First-principles data

With DFT (r2SCAN), we obtain for a nanosheet of ordered In0.75Ga0.25Se0.75S0.25 (biaxially strained in plane by +1.5%) (remark: without LO-TO splitting) a maximum zone-center phonon frequency (no LO-TO splitting) of 290 1/cm.
With PET-OMat-S (machine-learned potential), we obtain for ordered Ge0.2Si0.8C (No. 156) a wavenumber of the lowest-lying optical phonon at the Brillouin zone centre (negative if imaginary) of 129.6 1/cm.
Calculations on Ca2InTaO6 (P4/mmm) with r2SCAN+rVV10 yield a ΔE_f of -2.81 eV per atom.
With DFT (PBEsol), we obtain for AlB5N6 (No. 156) (ε = +2% along [1-100], all other strain components zero) a calculated E_g^dir of 4.545 eV.
Calculations on Mo2N (No. 141) with PET-MAD-S 1.6 (machine-learned potential) yield a ΔE_f of -0.33 eV per atom. Experimentally, it has a formation enthalpy of -81.9 kJ/mol (at 298 K, by combustion calorimetry).
Calculations on α-quartz GeO2 (No. 154) with mBJ (remark: doubtful) yield a hole effective mass (harmonic mean over directions) of 9.033 mₑ.
With vdW-DF-cx, we obtain for NbSbBr (P3m1) (-0.5% biaxial strain in the (0001) plane) a density of states N(E) averaged over approximately E_F ± 0.2 eV of 0.649 states/eV per atom, a mean magnitude of the group velocity on the Fermi surface of 3.676 10⁵ m/s, a ΔE vs. the undeformed cell of 0.436 meV per atom and a ⟨σ_∥⟩ (tension positive) of -0.803 GPa.
With DFT (PBEsol), we obtain for Cu (Fm-3m) a density of states N(E) averaged over approximately E_F ± 0.2 eV of 0.296 states/eV per atom, a mean magnitude of the group velocity on the Fermi surface of 10.98 10⁵ m/s, a shear modulus (VRH average) of 58.59 GPa, a Young's modulus E in the Hill approximation of 157.1 GPa, an elastic stiffness coefficient c12 of 144.4 GPa and an elastic stiffness coefficient c44 of 91.67 GPa. Measurements on Cu (Fm-3m) find a shear modulus of 45 GPa (291 K), a Young's modulus of 117 GPa (hard temper), a C12 of 121.4 GPa (A1, single crystal, 298 K, adiabatic) and a C44 of 75.4 GPa (fcc).
Calculations on a nanosheet of FeTe with DFT (PBEsol) (remark: doubtful) yield a WF of 4.35 eV.
Calculations on Y2CoOsO7 (Imma) with DFT (r2SCAN) yield a maximum site-projected spin moment of 2.740 μ_B.
Calculations on Cs2AgSbCl6 double perovskite (Fm-3m) (+3.6% shear strain between [110] and [001]) with TPSS yield a ΔE vs. the undeformed cell of 1.003 meV per atom and a shear stress of 0.285 GPa.
With LDA (VWN), we obtain for Ti3TaNb4Ru8 (P4mm) (at 4 GPa) a density of states N(E) averaged over approximately E_F ± 0.4 eV of 0.770 states/eV per atom.
Calculations on EuSc2PtSi3 (Pnma) with PBE+U yield an a-axis lattice constant of 12.03 Å, a unit-cell parameter b of 4.109 Å and a cell parameter along the c axis of 10.77 Å.
With RPBE, we obtain for cubic perovskite SrNbO3 (P = 5 GPa) a density of states N(E) averaged over approximately E_F ± 0.2 eV of 0.237 states/eV per atom.
Calculations on MoCoAl10 (No. 148) with WC yield a density of states N(E) averaged over approximately E_F ± 0.4 eV of 0.483 states/eV per atom.
Calculations on ordered GeTe0.5Se0.5 (No. 26) (+2.4% equibiaxial strain in (001), other strain components zero) with rVV10 yield a calculated electronic band gap of 0.68 eV.
With PET-OMAD-S (machine-learned potential), we obtain for CdZnTe2 (P3m1) an average volume per atom of 31.1 Å³/atom.
Calculations on WMoPt2 (Pmm2) with MACE-MPA-0 (machine-learned potential) yield a compression modulus of 311 GPa.
Calculations on WNb3Si4 (No. 6) with DFT (r2SCAN) (remark: doubtful: it includes the strain energy of another functional's geometry) yield a ΔE_f of -0.40 eV per atom.
With EAM (force field), we obtain for WMo6 (No. 69) (biaxial ε_∥ = -3%, (010) plane) a ΔE vs. the undeformed cell of 45.31 meV per atom and a ⟨σ_∥⟩ (tension positive) of -16.21 GPa.
With MACE-MPA-0 (machine-learned potential), we obtain for PdPt3SiGe3 (No. 6) an average volume per atom of 16.3 Å³/atom.
With rev-vdW-DF2, we obtain for SnSi4C3Ge2 (No. 160) a density of states N(E) averaged over approximately E_F ± 0.2 eV of 0.158 states/eV per atom.
Calculations on Ba2FeNbO6 (P4/mmm) with DFT (PBEsol) (remark: not the ground state) yield a ΔE_f of -2.60 eV per atom.
Calculations on 3R-WS2 (R3m) with optB88-vdW yield an average volume per atom of 18.3 Å³/atom. As measured, it has a volume of 17.74 Å³/atom (diffraction).